DFT (r2SCAN) predicts that In2Ga2AlAs2P3 (Cm) has a density of 4.547 g/cm³, a mean distance to the nearest neighbour of 2.422 Å, a lattice constant a of 20.95 Å, a lattice constant b of 4.042 Å, a lattice constant c of 5.726 Å and a β of the conventional cell of 105.7 °. DFT-PBEsol predicts that AlGa2Ge (P4/mmm) has a density of 5.669 g/cm³, a mean distance to the nearest neighbour of 2.751 Å, a lattice constant a of 3.891 Å, a lattice constant c of 4.626 Å and a mean distance from the Al site to its 12 nearest neighbours of 2.932 Å. DFT (r2SCAN) predicts that AlVO4 (aluminum vanadate) (Fd-3m) has a density of 3.599 g/cm³, a mean distance to the nearest neighbour of 1.724 Å, a lattice constant a of 8.061 Å and a mean distance from the Al site to its 8 nearest neighbours of 2.562 Å. DFT-PBEsol predicts that PbZn2HgSe2Te2 (Cm) has a density of 6.872 g/cm³, a mean distance to the nearest neighbour of 2.579 Å, a lattice constant a of 15.65 Å, a lattice constant b of 4.223 Å, a lattice constant c of 7.112 Å and a β of the conventional cell of 102.0 °. DFT (r2SCAN) predicts that ScTiW4 (F-43m) has a density of 12.92 g/cm³, a mean distance to the nearest neighbour of 2.810 Å, a lattice constant a of 7.523 Å and a mean distance from the W site to its 6 nearest neighbours of 2.660 Å. r2SCAN+rVV10 predicts that As2Se3 (arsenic triselenide) (Pnma) has a density of 5.170 g/cm³, a mean distance to the nearest neighbour of 2.426 Å, a lattice constant a of 11.76 Å, a lattice constant b of 3.715 Å, a lattice constant c of 11.37 Å and a mean distance from the As site to its first shell of neighbours of 2.586 Å. As measured, As2Se3 (amorphous) has a density of 4.6 g/cm³. DFT (r2SCAN) predicts that BaWSe4 (I41/amd) has a density of 4.823 g/cm³, a mean distance to the nearest neighbour of 2.481 Å, a lattice constant a of 10.32 Å, a lattice constant c of 8.236 Å and a mean distance from the Se site to its first shell of neighbours of 2.312 Å. hybrid DFT (HSE06) gives ordered ZnS0.5Te0.5 (R3m) a density of 4.955 g/cm³, a mean distance to the nearest neighbour of 2.449 Å, a lattice constant a of 4.098 Å, a lattice constant c of 40.16 Å and a mean distance from the Zn site to its 4 nearest neighbours of 2.514 Å. DFT (r2SCAN) gives SrPd4O8 (R-3m) a density of 5.431 g/cm³, a mean distance to the nearest neighbour of 2.077 Å, a lattice constant a of 6.191 Å and a mean distance from the Pd site to its 6 nearest neighbours of 2.060 Å. DFT (r2SCAN) gives BaSrAg2As2 (P-3m1) a density of 6.208 g/cm³, a mean distance to the nearest neighbour of 2.899 Å, a lattice constant a of 4.582 Å, a lattice constant c of 8.687 Å and a mean distance from the As site to its 3 nearest neighbours of 2.646 Å. DFT (r2SCAN) gives Zn3SeTe2 (P3m1) a density of 5.518 g/cm³, a mean distance to the nearest neighbour of 2.548 Å, a lattice constant a of 4.224 Å, a lattice constant c of 10.33 Å and a mean distance from the Zn site to its 4 nearest neighbours of 2.587 Å. DFT-PBEsol predicts that ordered GaAs0.5Sb0.5 (R-3m) has a density of 6.686 g/cm³, a mean distance to the nearest neighbour of 2.699 Å, a lattice constant a of 3.795 Å and a mean distance from the Ga site to its 6 nearest neighbours of 2.762 Å. r2SCAN+rVV10 gives PdPtGe2S4Se2 (Cm) a density of 5.409 g/cm³, a mean distance to the nearest neighbour of 2.286 Å, a lattice constant a of 14.38 Å, a lattice constant b of 3.514 Å, a lattice constant c of 9.409 Å and a β of the conventional cell of 108.9 °. DFT (r2SCAN) predicts that C54 TiGe2 (Fddd) has a density of 6.754 g/cm³, a mean distance to the nearest neighbour of 2.619 Å, a lattice constant a of 5.038 Å, a lattice constant b of 8.624 Å, a lattice constant c of 8.743 Å and a mean distance from the Ge site to its 10 nearest neighbours of 2.785 Å. Measurements on it find a density of 6.69 g/cm³ (TiSi2 type, X-ray) and a = 8.611, b = 5.031, c = 8.789 Å (powder XRD, on the paper's own axes). DFT (r2SCAN) gives fluorite-type lanthanum dihydride (Fm-3m) (+2% biaxial strain in the (110) plane) a density of 4.998 g/cm³, a mean distance to the nearest neighbour of 2.467 Å, a shortest distance from La to its first shell of neighbours of 2.467 Å, a longest distance from La to its first shell of neighbours of 2.489 Å and a strain normal to the (110) plane of -1.063 %. When unstrained LaH2 (fcc, Fm-3m) is measured, the density is 5.14 g/cm³. DFT (r2SCAN) gives CaTa2O6 (P4/mmm) a density of 6.851 g/cm³, a mean distance to the nearest neighbour of 2.034 Å, a lattice constant a of 3.910 Å, a lattice constant c of 7.894 Å and a mean distance from the Ca site to its 12 nearest neighbours of 2.688 Å. DFT (r2SCAN) gives Zr4C2SbP (P-6m2) a density of 6.650 g/cm³, a mean distance to the nearest neighbour of 2.472 Å, a lattice constant a of 3.450 Å, a lattice constant c of 13.12 Å and a mean distance from the Zr site to its 3 nearest neighbours of 2.353 Å. DFT (r2SCAN) gives VWC (P31m) a density of 11.76 g/cm³, a mean distance to the nearest neighbour of 2.047 Å, a lattice constant a of 5.103 Å, a lattice constant c of 4.636 Å and a mean distance from the V site to its 3 nearest neighbours of 2.021 Å. DFT (r2SCAN) predicts that IrAl3 (Cmcm) has a density of 7.602 g/cm³, a mean distance to the nearest neighbour of 2.571 Å, a lattice constant a of 2.991 Å, a lattice constant b of 9.482 Å, a lattice constant c of 8.416 Å and a mean distance from the Ir site to its 9 nearest neighbours of 2.598 Å. DFT (r2SCAN) gives TiIn6 (Fm-3m) a density of 7.230 g/cm³, a mean distance to the nearest neighbour of 3.104 Å, a lattice constant a of 8.780 Å and a mean distance from the Ti site to its 12 nearest neighbours of 3.104 Å. DFT-PBEsol predicts that RhP (Cmcm) has a density of 7.361 g/cm³, a mean distance to the nearest neighbour of 2.290 Å, a lattice constant a of 3.544 Å, a lattice constant b of 7.832 Å, a lattice constant c of 4.352 Å and a mean distance from the Rh site to its 5 nearest neighbours of 2.368 Å. DFT (r2SCAN) gives CaLaAg4 (Imm2) a density of 7.104 g/cm³, a mean distance to the nearest neighbour of 2.923 Å, a lattice constant a of 4.759 Å, a lattice constant b of 7.390 Å, a lattice constant c of 8.114 Å and a mean distance from the Ag site to its 10 nearest neighbours of 3.122 Å. DFT-PBEsol gives In4Sb3N (P-43m) a density of 6.055 g/cm³, a mean distance to the nearest neighbour of 2.460 Å, a lattice constant a of 6.127 Å, a mean distance from Sb to its 4 nearest neighbours of 2.814 Å and a mean distance from N to its 4 nearest neighbours of 2.247 Å. DFT (r2SCAN) predicts that TaNbSi2As2 (P4mm) has a density of 8.229 g/cm³, a mean distance to the nearest neighbour of 2.609 Å, a lattice constant a of 3.501 Å, a lattice constant c of 7.900 Å and a mean distance from the Ta site to its 9 nearest neighbours of 2.691 Å.